DFT results

orthorhombic AgGaTeSe (I2_12_12_1, #24), interstitial copper atom | r2SCAN+rVV10, against HSE06's band edges | defect donor level below the conduction band edge 0.02 eV | acceptor level above the VBM 1.30 eV | depth of the defect's deepest level from the nearer band edge 0.02 eV
orthorhombic perovskite YCoO3, NM calculation | r2SCAN+rVV10 | average volume per atom 10.1 Å3/atom
V3WTe7Se (R3m) | r2SCAN+rVV10 (remark: the magnetic order is undecided) | net spin moment 0.08 Bohr magnetons per atom
Pt7Sn (Fm-3m) | r²SCAN | modulus of rigidity (G) 49 GPa | Young's modulus 137 GPa
orthorhombic SmCoSi2 (Cmcm, #63), (131) face | r²SCAN (remark: on (131), with the saddle 0.37 eV below the gas) | r2SCAN activation energy for NH3 dissociation from the gas phase 0.00 eV
rhombohedral Sc3AsTe2 (R-3m, #166), (01-12) face | r²SCAN (remark: on (01−12), O next to Sc, H to As and Sc) | H2O dissociation barrier relative to the adsorbed molecule at the r2SCAN level 0.86 eV | r2SCAN transition-state energy for H2O dissociation -0.07 eV
trigonal Sr9Sn3O2 (P-3m1, #164), (01-11) face | r²SCAN (remark: perhaps lowered by a distortion) | γ_surf 0.65 J/m2
hexagonal Zr5InBi3 (P6_3/mcm, #193), (10-10) face | r²SCAN | γ_surf 0.96 J/m2
ScAl3C3 (P63/mmc), (20-21) surface | r²SCAN (remark: may be polar) | γ_surf 2.19 J/m2
wurtsalt ZnZrN2 | the study of doping limits (r2SCAN, against HSE06's band edges) | EC − EF at the n-type doping limit 1.006 eV | EF − EV at the p-type doping limit 1.18 eV
GeAs2Te4 (R3m) | r2SCAN+D4 | average volume per atom 28.5 Å3/atom
AuPS4 (P-1), (110) surface | r2SCAN+rVV10 | valence band maximum below the vacuum level 6.03 eV
double perovskite La2MgTiO6, gap: HSE06, wavelength: 589, thickness: 500 | r2SCAN+U with independent particles and HSE06's gap | polarization-dependent absorption edge shift 0.15 eV | α at λ = 589 nm 0.00 per μm | theoretical maximum solar cell efficiency for a film 500 nm thick 0.0 % | high-frequency dielectric constant ε∞ in the independent-particle approximation 4.45 | Abbe number 32.8
orthorhombic NiIrO4 (Cmmm, #65) | r²SCAN | elongation ratio of the Wulff shape 1.09 | flatness of the equilibrium crystal habit 1.728 | fractional area of the dominant set of symmetry-equivalent faces on the Wulff polyhedron 41 % | Wulff-averaged surface energy 1.19 J/m2 | nanoparticle formation energy (size 5 nm) -0.854 eV/atom
antiperovskite Ni3ZnC | r²SCAN | average volume per atom 10.4 Å3/atom
α-MgAgSb | r2SCAN+rVV10 | average volume per atom 22.1 Å3/atom; vs lab value: volume 22.27 Å³/atom (diffraction)